First-principles data

Ta9Sn2C6 (Cm), no spin by r2SCAN → average volume per atom 14.4 Å³/atom
Ti5TaW3 (P31m) by r2SCAN → average volume per atom 16.5 Å³/atom
La2 O9 Rb2 Ta2 (#123) by r2SCAN → average volume per atom 18.2 Å³/atom
Gd6WO12 (R-3) by r2SCAN → average volume per atom 14.1 Å³/atom
Al1 Cs1 F12 Rb2 Sc2 (#2) by r2SCAN → average volume per atom 17.2 Å³/atom
Ge1 K1 Na1 O5 Ti1 (#129) by r2SCAN → average volume per atom 13.7 Å³/atom
Rh1 S8 V4 (#2) by r2SCAN → average volume per atom 17.0 Å³/atom
Hf3 Li2 Te7 (#146) by r2SCAN+rVV10 → average volume per atom 28.9 Å³/atom
Li2 Mg2 Te3 (#63) by r2SCAN → average volume per atom 31.1 Å³/atom
ordered Cu3Sb0.25As0.75 (#161) by r2SCAN → average volume per atom 14.2 Å³/atom
Ir1 O6 W1 (#14) by r2SCAN → average volume per atom 12.8 Å³/atom
Ag3 Pt4 V1 (#166) by r2SCAN → average volume per atom 15.8 Å³/atom
As2 Sn1 Sr1 (#43) by r2SCANh → average volume per atom 29.9 Å³/atom
chalcopyrite CuInS2 (#122) by r2SCAN+rVV10 → average volume per atom 20.9 Å³/atom [measured: volume = 21.20 Å³/atom (diffraction)]
Cu2HgSnSe3S (Cm) by r2SCAN+rVV10 → average volume per atom 23.4 Å³/atom
Mg6SbPN2 (P4/mmm) by r2SCAN → average volume per atom 15.3 Å³/atom
S3 Sc2 (#11) by r2SCAN+rVV10 → average volume per atom 21.4 Å³/atom
Mg2As2O7 (P-3) by r2SCAN → average volume per atom 10.5 Å³/atom [measured: Mg2As2O7 (C2/m): volume = 11.77 Å³/atom (diffraction)]
HfTaMn4 (P-6m2) by r2SCAN → average volume per atom 15.0 Å³/atom
Al2 S4 Sn1 (#79) by r2SCAN+rVV10 → average volume per atom 22.9 Å³/atom
Fe2O(PO4) (Pnma) by r2SCAN+U → average volume per atom 11.2 Å³/atom [measured: Fe2O(PO4) (I41/amd): volume = 11.13 Å³/atom (17 K, diffraction)]
Mg1 N4 Re1 Sc1 (#74) by r2SCAN → average volume per atom 11.7 Å³/atom
N1 Re2 W1 (#187) by r2SCAN → average volume per atom 12.6 Å³/atom
RbKAl2Ta2O6F6 (Cm) by r2SCAN → average volume per atom 14.3 Å³/atom
C2 Mo1 Ta1 (#123) by r2SCAN → average volume per atom 10.8 Å³/atom
TaNi4Be (P4/nmm) by r2SCAN → average volume per atom 10.9 Å³/atom
Ba2 Fe1 O8 W1 (#82) by r2SCAN → average volume per atom 16.3 Å³/atom
Ca1 Ni4 Y1 (#166) by r2SCAN → average volume per atom 15.1 Å³/atom
O9 V5 (#12) by r2SCAN → average volume per atom 10.9 Å³/atom [measured: O9 V5 (P-1): volume = 10.09 Å³/atom (diffraction)]
Al2 Os1 (#180) by r2SCAN → average volume per atom 13.8 Å³/atom
Ba1 O3 Th1 (#148) by r2SCAN+rVV10 → average volume per atom 19.2 Å³/atom [measured: Ba1 O3 Th1 (Pm-3m): volume = 17.98 Å³/atom (diffraction)]
MnInO3 (P63cm) by r2SCAN → average volume per atom 11.5 Å³/atom